First-principles data

BiSbS3 (space group C2), +3% biaxial strain in the (001) plane, other dimensions held | optB88-vdW | theoretical electronic band gap 0.95 eV
hcp Re, -1.6% [1-100] uniaxial strain | LDA | theoretical electronic band gap 0.00 eV; vs measured: unstrained Re (P63/mmc): band gap 0 eV (a metal, no gap)
HfTaMoC3 (space group P-3m1, no. 164), ordering with P-3m1 symmetry, 33% of pairs unlike | r2SCAN | theoretical electronic band gap 0.00 eV
Nb6AsP5 (space group C2, no. 5), +1% [100] uniaxial strain | LAK | theoretical electronic band gap 0.00 eV
Ca3FeN3 (space group P63/m, no. 176), +0.5% biaxial strain parallel to (0001) | r2SCAN | theoretical electronic band gap 0.00 eV
Ca2RuO4 (space group Cmce, no. 64), +0.75% [010] uniaxial strain | PBEsol | theoretical electronic band gap 0.00 eV
TiO2 (space group P6222, no. 180) | HSE06 | theoretical electronic band gap 5.00 eV; vs measured: TiO2 (TiO2(B)): band gap 3.0 eV (n-type)
chalcopyrite CuAlSe2 (space group I-42d), +1.5% biaxial strain in the (001) plane | HSE06 | theoretical electronic band gap 2.20 eV; vs measured: unstrained CuAlSe2 (I-42d): band gap 2.61 eV (diffuse reflectance)